Simulation summary

Q: What does HSE06 hybrid DFT give for PdPtFeTe6 (P312) (remark: doubtful: it includes the strain energy of another functional's geometry)?
A: The E_form is -0.2 eV per atom.

Task: estimate the AM05 result for In4GaSb5 (I-4) (remark: doubtful: it includes the strain energy of another functional's geometry).
Answer: E_form -0.1 eV per atom

Task: estimate the DFT (PBEsol) result for cubic Nb3Sn.
Answer: E_form -0.2 eV per atom
When NbSn0.3333 (alloy, Pm-3n) is measured, the formation enthalpy is -21.59 kJ/mol (298 K, Knudsen effusion mass spectrometry at high temperature).

Task: estimate the WC result for CrReO6 (P4/mmm) (remark: doubtful: it includes the strain energy of another functional's geometry).
Answer: E_form -1.6 eV per atom

Q: What does DFT (PBEsol) give for TiRu6Al5 (Cmmm)?
A: The E_form is -0.7 eV per atom.

Q: What does r2SCAN meta-GGA give for Ca3Mg2Cu2P4 (P-3m1)?
A: The E_form is -1.0 eV per atom.

Task: estimate the DFT (PBEsol) result for MgAgAlSe3 (Cc) (remark: doubtful: it relaxed to a cell whose proportions differ from the given one's by over 8%).
Answer: E_form -0.8 eV per atom

Q: What does DFT-LDA give for Pb3CaO4 (Cmmm) (remark: doubtful: it includes the strain energy of another functional's geometry)?
A: The E_form is -1.7 eV per atom.

Q: What does SCAN give for HfTi7N8O4 (Imm2) (remark: doubtful: it includes the strain energy of another functional's geometry)?
A: The E_form is -2.3 eV per atom.

Task: estimate the DFT (PBEsol) result for Cu3AsS4 (Pc) (remark: doubtful: it relaxed to a cell whose proportions differ from the given one's by over 8%).
Answer: E_form -0.2 eV per atom
In the lab, Cu3AsS4 (Pmn21) shows a formation enthalpy of -172.2 kJ/mol (powder, 298 K, EMF).

Task: estimate the SevenNet-0 (machine-learned potential) result for Ru3PtNi2 (Pmma).
Answer: E_form 0.1 eV per atom

Q: What does BEEF-vdW give for RbRhS2 (R3m)?
A: The E_form is -0.8 eV per atom.